r2SCANh predicts that yttrium iron garnet (Y3Fe5O12) has a bulk modulus B of 170 GPa. Experimentally, it has a bulk modulus of 163.1 GPa (garnet, single crystal, 298 K, from single-crystal stiffnesses).

vdW-DF2 gives alpha-Mn3O4 a bulk modulus B of 112 GPa. When Mn3O4 (I41/amd) is measured, the bulk modulus is 132.6 GPa (synchrotron X-ray diffraction to 7.2 GPa).

PBEsol gives delta′-LiAl3 a bulk modulus B of 67 GPa.

revTPSS gives spinel ZnCr2S4 (Fd-3m) a bulk modulus B of 91 GPa. As measured, it has a bulk modulus of 96 GPa (300 K, synchrotron powder XRD in a diamond anvil cell with helium).